MACE-MPA-0 (machine-learned potential) gives ordered Ta0.25Nb0.75N [No. 12] a B_0 of 274 GPa.
GGA-PBE predicts that CsWN2F [P4/mmm] has an atomic volume of 15.0 A^3/atom.
HSE predicts that neodymium oxide bromide (NdOBr) [No. 67] has a maximum local spin moment of 2.830 μ_B.
GGA-PBE predicts that CrMoN2 [No. 123] (remark: doubtful) has a calculated density of 7.582 g/cm^3, a mean distance to the closest neighbouring atom of 2.117 Å, a cell parameter a of 3.017 Å, a lattice constant c of 4.234 Å and an avg. NN distance at the Mo site (6 neighbors) of 2.128 Å.
GGA-PBEsol gives WNb2Mo3Co7 [No. 160] (+0.75% biaxial strain in the (11-20) plane) a lattice constant c of 25.55 Å, a calculated density of 10.75 g/cm^3, a mean distance to the closest neighbouring atom of 2.474 Å, a minimum first-shell distance around Co of 2.341 Å, a maximum distance from Co to its first-shell neighbors of 2.855 Å and a lattice strain perpendicular to the (11-20) planes of -0.535 %.
PET-OMAD-S (machine-learned potential) gives HInO2 [Pmn21] an atomic volume of 9.9 A^3/atom. Measurements on it find a volume of 9.80 Å³/atom (diffraction).
HSE predicts that In2PCl [No. 187] has a theoretical bandgap energy of 1.06 eV.
GGA-PBEsol predicts that elemental bismuth-IV has a density of states N(E) averaged over approximately E_F ± 0.2 eV of 0.525 states/eV per atom.
SevenNet-0 (machine-learned potential) predicts that ordered Hf0.5Zr0.5GeSe4 [No. 21] (remark: doubtful: it relaxed to a cell whose proportions differ from the given one's by over 8%; without LO-TO splitting) has a highest Γ-point phonon frequency of 229 1/cm.
MS2 gives ZrCuHg2 [No. 216] a theoretical bandgap energy of 0.00 eV.
GGA-PBE gives Cs2LiBiCl6 [No. 123] (remark: without LO-TO splitting) a highest Γ-point phonon frequency of 256 1/cm.
GGA-PBEsol gives CrWCN [P3m1] a calculated density of 11.86 g/cm^3, a mean distance to the closest neighbouring atom of 2.081 Å, a cell parameter a of 2.803 Å, a lattice constant c of 5.388 Å and an avg. NN distance at the Cr site (6 neighbors) of 2.066 Å.
RPBE predicts that HfWO5 [No. 31] (+2% biaxial strain in the (010) plane, other dimensions held) has a hole conductivity effective mass (directional harmonic mean) of 4.015 m₀.
r²SCAN predicts that In6Se7 [No. 11] (remark: doubtful: the gap is so narrow that the bands may be crossed or inverted) has a theoretical direct gap E_g,dir of 0.140 eV. Measurements on it find a smallest direct gap of 0.77 eV (300 K, microthermoreflectance).
r²SCAN+rVV10 gives Ga5AlN6 [No. 156] a θ_D from the mean sound velocity of 668.8 K.
GGA-PBEsol predicts that Ag2InSn [P3m1] (remark: doubtful) has a density of states N(E) averaged over approximately E_F ± 0.2 eV of 0.322 states/eV per atom.
PBE0@PBE gives ordered Ge0.2Si0.8 [No. 8] (+1% biaxial strain in the (100) plane) a theoretical bandgap energy of 1.61 eV. Experimentally, Ge0.2Si0.8 (alloy, amorphous) has an optical gap of 1.62 eV (film, hydrogenated (a-Si1-xGex:H), glow discharge).
GGA-PBE gives Ge2SiN4 [No. 11] (+3% uniaxial strain along [001], other dimensions held) a mean distance to the closest neighbouring atom of 1.804 Å, a minimum first-shell distance around Ge of 1.851 Å and a maximum distance from Ge to its first-shell neighbors of 1.898 Å.
GGA-PBEsol gives cubic cesium lead tribromide [No. 221] (-1.6% uniaxial strain along [111]) an atomic volume of 42.0 A^3/atom. Experimentally, unstrained CsPbBr3 (Pm-3m) has a volume of 40.45 Å³/atom (diffraction).
DFT-LDA predicts that CaCu5-type LaCo5 [No. 191] (at 12 GPa) has a theoretical bandgap energy of 0.00 eV.
GGA-PBEsol predicts that chalcopyrite MgSiAs2 [I-42d] has a Voigt–Reuss–Hill shear modulus of 26.97 GPa, a VRH-averaged elastic modulus E of 70.74 GPa, an elastic stiffness constant C11 of 99.29 GPa, an elastic stiffness constant C12 of 45.82 GPa and an elastic stiffness constant C13 of 53.22 GPa.
PET-MAD-S 1.6 (machine-learned potential) predicts that Li4AgF5 [No. 166] (remark: without LO-TO splitting) has a highest Γ-point phonon frequency of 610 1/cm.
GGA-PBEsol predicts that Ba2PtAuAs2 [No. 187] (-0.75% biaxial strain in the (11-20) plane) has a density of states N(E) averaged over approximately E_F ± 0.2 eV of 0.374 states/eV per atom.
optB86b-vdW predicts that TaWCN [No. 156] has a Fermi-level density of states of 0.190 states/eV per atom.